First-principles data

Crystal  Symmetry  System  Theory  Remark  Result  observed
Fe1 Si1 U1  Pnma  (010) face, slab thickness = 7.7 Å  GGA-PBEsol  -  D(E) averaged from about 0.2 eV below to about 0.2 eV above EF 1.683 states/eV per atom  -
Bi2 Ca1 F8  -  (100)-oriented film, around 8 Å in thickness, indices relative to the ordered structure's axes, outermost F exchanged for H  HSE  -  E_vac − E_CBM 2.5 eV  -
Nb1 Ta1 V1 W1  F4̄3m  (110) face, slab thickness = 4.5 Å  r²SCAN+SOC  -  workfunction 4.6 eV  -
Ag1 Ca1 Pd1 Si2  I4̄m2  (100) face, slab thickness = 4.2 Å  HSEsol  -  computed Eg 0.0 eV  -
barium zinc oxysulfide  Pca2₁  (110) face, slab thickness = 10.2 Å  HSE  -  computed Eg 3.1 eV  bulk BaZnOS (Cmcm): band gap 3.9 eV (powder, diffuse reflectance)
Ba3 Lu2 O5 Te1  P4/mmm  -  HSE  -  a-axis lattice constant 4.373 Å; cell parameter along the c axis 11.78 Å; crystal density 7.146 g/cm³; avg. NN distance rNN 2.475 Å; average distance d_avg from Ba to the 4 nearest atoms 2.842 Å  -
Ag1 Al7 La2  P4mm  neutral vacancy on the La sublattice (next to 16 Al), 40-atom cell, μi = μi(pure element)  HSE  doubtful: it includes the strain energy of another functional's geometry  E_form 3.9 eV  -
Cu3 Li1 Mn1 Se4  P4̄3m  neutral vacancy on the Li sublattice, supercell of 36 atoms  PBEsol+DMFT  -  maximum dynamically screened moment of a d shell in the paramagnetic state 3.539 μB; largest instantaneous d-shell magnetic moment 3.741 μB  -
PdNi5Se8  I-4m2  neutral Se interstitial, 28-atom cell  GGA-PBEsol  -  D(E) averaged from about 0.4 eV below to about 0.4 eV above EF 0.565 states/eV per atom  -
Bi1 Ni2 Sc5  I4/mcm  -  r²SCAN  -  D(E) averaged from about 0.4 eV below to about 0.4 eV above EF 0.999 states/eV per atom  -
Ca1 Hg1 Sn1  -  (101̄0)-oriented film, roughly 8 Å in thickness, outermost Hg sites occupied by Cd  HISS+SOC  -  computed Eg 0.0 eV  -
Cl5 Cs1 Pb2  Immm  neutral vacancy on the Cl sublattice (4-fold site), supercell of 32 atoms  r²SCAN  -  average outward displacement of the defect's nearest neighbors -0.465 Å; max. displacement of host atoms 0.465 Å  -
IrB3  P63/mmc  (11-20) surface, 5.8 Å film  GGA-PBEsol  doubtful  D(E) averaged from about 0.2 eV below to about 0.2 eV above EF 0.364 states/eV per atom  -
Na1 S2 Zr1  R3̄m  (112̄0) face, slab thickness = 5.4 Å  HSE  -  computed Eg 0.0 eV  -
Au1 Ba1 Ga2 Mg1  Imm2  (100) face, slab thickness = 11.1 Å  DFT-LDA  -  D(E) averaged from about 0.2 eV below to about 0.2 eV above EF 0.678 states/eV per atom  -
Ge1 Hf1 O8 Ti2  Immm  (010) face, slab thickness = 9.7 Å  PBEsol+U  doubtful: it includes the strain energy of another functional's geometry  surface energy σ 1.2 J/m²  -
Cr1 Zn1 Zr2  P4/mmm  (110) face, slab thickness = 11.5 Å  GGA-PBEsol  -  computed Eg 0.0 eV  -
Ag1 Au1 Hf1  P4/nmm  (100) face, slab thickness = 6.9 Å  r²SCAN  -  workfunction 3.7 eV  -
Ba1 Ga2 Mg1 Zn2  P3̄m1  -  HSE  -  D(E) averaged from about 0.4 eV below to about 0.4 eV above EF 0.383 states/eV per atom  -
Mg2 Pt3 Zr1  P3̄m1  neutral vacancy on the Mg sublattice (site 1 of 3), 36-atom cell, μi = μi(pure element)  GGA-PBEsol  -  E_form 2.9 eV  -
L12 TiAl3  Pm-3m  -  N12-SX  -  D(E) averaged from about 0.4 eV below to about 0.4 eV above EF 0.442 states/eV per atom  -
Pt9 Y1 Zr2  P4/mmm  neutral vacancy on the Pt sublattice (site 3 of 4), 24-atom cell, μi = μi(pure element)  vdW-DF3-opt1  doubtful: it includes the strain energy of another functional's geometry  E_form 2.5 eV  -
In3 Mg2 Pd4  P3̄m1  -  r²SCAN+rVV10  -  D(E) averaged from about 0.4 eV below to about 0.4 eV above EF 0.352 states/eV per atom  -
C8 Hf1 Ta7  P2/m  neutral vacancy on the Ta sublattice (site 1 of 5), supercell of 32 atoms  r²SCAN  -  average outward displacement of the defect's nearest neighbors 0.051 Å; max. displacement of host atoms 0.074 Å  -